Compound & Space group & experiment & Functional & V/N [Å3/atom] \\
\hline
chalcopyrite cadmium tin phosphide & - & - & HSE06 hybrid DFT & 25.5 \\
AuAs$_{2}$ & C2/c, monoclinic & - & r2SCAN meta-GGA & 21.9 \\
Ba$_{2}$AgTeO$_{6}$ & I4/m, tetragonal & - & r2SCAN meta-GGA & 14.7 \\
Na2Sr2Ag15 & R-3m & - & r2SCAN meta-GGA & 20.5 \\
BaSe3 & P-421m & volume = 28.15 Å³/atom (diffraction) & vdW-DF-cx & 27.2 \\
Pd2InSn2 & P4/mbm & - & r2SCAN meta-GGA & 20.4 \\
Au$_{2}$TeS$_{2}$ & C2/m, monoclinic & - & r2SCAN+rVV10 & 20.7 \\
Nb$_{5}$Bi & Cmmm, orthorhombic & - & r2SCAN meta-GGA & 19.0 \\
Ag$_{4}$TeO$_{5}$ & C2/c, monoclinic & - & r2SCAN+rVV10 & 13.4 \\
Ti$_{4}$AgIn & Cmmm, orthorhombic & - & r2SCAN meta-GGA & 17.8 \\
Cd$_{2}$GeSiP$_{4}$ & I-4, tetragonal & - & r2SCAN meta-GGA & 21.8 \\
Ni$_{3}$Cu$_{5}$ & Cmmm, orthorhombic & - & r2SCAN meta-GGA & 11.0 \\
Li3Ti2V3O10 & P-1 & - & r2SCAN+U & 10.1 \\
KAgO & I4/mmm & volume = 22.40 Å³/atom (diffraction) & r2SCAN meta-GGA & 21.9 \\
CaTi$_{2}$SnO$_{6}$ & Pmn2$_{1}$, orthorhombic & - & r2SCAN meta-GGA & 11.9 \\
MoB & I41/amd & volume = 10.23 Å³/atom (diffraction) & r2SCAN meta-GGA & 10.3 \\
Fe$_{7}$Ni$_{5}$ & P4/mmm, tetragonal & - & r2SCAN meta-GGA & 11.3 \\
BaPdS$_{2}$ & Cmcm, orthorhombic & - & r2SCAN+rVV10 & 25.3 \\
K$_{2}$HgSnSe$_{4}$ & I-42m, tetragonal & volume = 28.27 Å³/atom (diffraction) & r2SCAN+rVV10 & 28.0 \\
PbSnO$_{4}$ & I-4, tetragonal & - & r2SCAN meta-GGA & 21.2 \\
BaMg$_{2}$In$_{2}$ & I4/mmm, tetragonal & - & r2SCAN+rVV10 & 29.5 \\
VCu & P4/nmm & - & r2SCAN meta-GGA & 12.6 \\
AgZn$_{2}$GaSe$_{4}$ & I-4, tetragonal & - & r2SCANh & 23.7 \\
BaTa$_{2}$O$_{6}$ (barium metatantalate) & Pbam, orthorhombic & - & HSE06 hybrid DFT & 13.9 \\